PBE run on Zn5S4Se [Cm], Ga substituting for Zn (site 5 of 5), 1 in 15 finished: a-axis length = 6.773 angstrom, unit-cell parameter b = 3.909 angstrom, cell length c = 16.18 angstrom, average of the 4 shortest interatomic distances from the doping site = 2.524 angstrom, volumetric strain based on volume per atom = 1.672 %
PBEsol run on TaNbAsP [Cm], neutral As-on-Nb antisite (next to 2 As and 4 P), 36-atom cell (remark: doubtful: the moment doesn't fit the electron count, so bands are partly filled on this k-mesh) finished: net spin magnetisation per cell = 0.538 μ_B, largest local spin magnetic moment μ_spin = 0.082 μ_B
LDA run on PbSi4C5 [#82], neutral interstitial silicon (Si_i), 30-atom cell (remark: doubtful) finished: calculated gap between the highest occupied and lowest unoccupied levels = 0.140 eV
r2SCAN run on ordered InP0.5As0.5 [#160], (11-20) slab, 4.2 Å film finished: valence band maximum below the vacuum level = 5.47 eV
HSE06 run on LaYGeI2 [#160], ultrathin sheet, 2 layers (remark: doubtful: the run may have ended in a false, metastable or unconverged electronic or spin state) finished: E_vac − E_CBM = 4.13 eV
PBE run on Ca2F3Cl [#160], (11-20) slab, 3.9 Å film finished: valence band maximum below the vacuum level = 7.06 eV
EAM (force field) run on iron (Fe) [#225] finished: volume per atom = 12.2 Å³ per atom; vs measured: volume = 11.58 Å³/atom (diffraction)
PBEsol run on ScNbAlGaSb2 [#8] finished: volume per atom = 19.3 Å³ per atom
EAM (force field) run on fcc platinum, (110) slab, 6.9 Å film finished: surface energy per unit area = 1.76 J/m^2; vs measured: Pt (Fm-3m): mean surface energy = 2.28 J/m² (solid at melting point)
PBE+D3(BJ) run on SnSSe [#156], bismuth incorporated on the tin sublattice (Bi_Sn) (next to 6 S), 1 in 8 finished: a-axis length = 3.781 angstrom, cell length c = 11.72 angstrom, average of the 6 shortest interatomic distances from the doping site = 2.740 angstrom, volumetric strain based on volume per atom = 0.711 %
PET-OMat-S (machine-learned potential) run on In2GaAs3 [#44], (010) slab, 12.6 Å film finished: surface energy per unit area = 0.47 J/m^2
PBE+D3(BJ) run on ordered Sn0.5Si0.5O2 [#20] finished: volume per atom = 15.5 Å³ per atom
PET-OMAD-S+D3(BJ) (machine-learned potential) run on wurtzite ZnO [P63mc] finished: volume per atom = 11.6 Å³ per atom; vs measured: volume = 11.90 Å³/atom (298 K, diffraction)
PBE+D3(BJ) run on GeSiN2O [#9], (010) slab, 5.6 Å film (remark: doubtful: it includes the strain energy of another functional's geometry) finished: surface energy per unit area = 1.95 J/m^2
PBE run on Ni3Al4 [#12] finished: E_f = -0.41 eV/atom
PET-OMat-S (machine-learned potential) run on Al3As2Sb [Imm2], (010) surface, 12.4 Å film finished: surface energy per unit area = 0.71 J/m^2
r2SCAN run on In6Se5S [#8] (remark: doubtful: it includes the strain energy of another functional's geometry) finished: E_f = -0.68 eV/atom
PBE run on ZrSnS4, ultrathin sheet finished: valence band maximum below the vacuum level = 6.60 eV
r2SCAN run on ordered MnSe0.5Te0.5 [#160] (remark: not the ground state) finished: largest local spin magnetic moment μ_spin = 4.387 μ_B
r2SCAN+D3(BJ) run on La4N2S3 [#58] finished: E_f = -2.29 eV/atom
PBEsol run on Li2IrReO6 [#146], niobium incorporated on the rhenium sublattice (Nb_Re), 1 in 4 finished: calculated gap between the highest occupied and lowest unoccupied levels = 0.000 eV
HSE06@PBE run on In2GaP3 [#44], (010) slab, 6.1 Å film finished: E_vac − E_CBM = 4.26 eV
HSE06@PBE run on Te5Se [#3] finished: calculated band gap = 0.70 eV
PBE run on HfPtSi [#62], (010) slab, 3.9 Å film (remark: doubtful) finished: WF = 4.53 eV
PBE run on AuCuSn2 [#187], neutral copper-on-tin antisite (Cu_Sn) (next to 3 Au and 3 Cu), 32-atom cell, from the pure elements (remark: doubtful) finished: E_f = 1.13 eV
GFN1-xTB (tight binding) run on NbWSe4 [P-6m2] finished: N(E) within ~0.4 eV of E_F = 0.580 states/eV per atom
PBE run on Ga2Sc2PN3 [#139] finished: calculated band gap = 0.00 eV
PBEsol run on HfCoNiSi2 [#12] finished: E_f = -0.80 eV/atom
revPBE run on ScInN2 [P4/mmm], (110) surface, 6.8 Å film (remark: doubtful: it includes the strain energy of another functional's geometry) finished: surface energy per unit area = 0.74 J/m^2
PBEsol run on magnesium thioaluminate (MgAl2S4) [#227], neutral aluminum-on-magnesium antisite (Al_Mg), 28-atom cell, from the pure elements finished: E_f = 1.79 eV
LDA run on zinc-blende InP [F-43m], (110) surface, 8.2 Å film finished: ⟨d_NN⟩ = 2.500 angstrom, film thickness (nucleus to nucleus) = 6.670 angstrom, minimum interatomic distance = 2.489 angstrom
PBE run on indium (In), (111) thin film, about 10 Å thick, with Sr for the outermost In finished: ⟨d_NN⟩ = 3.225 angstrom, thickness excluding van der Waals radii = 8.815 angstrom, d_NN between a substituted site and the rest of the film = 3.373 angstrom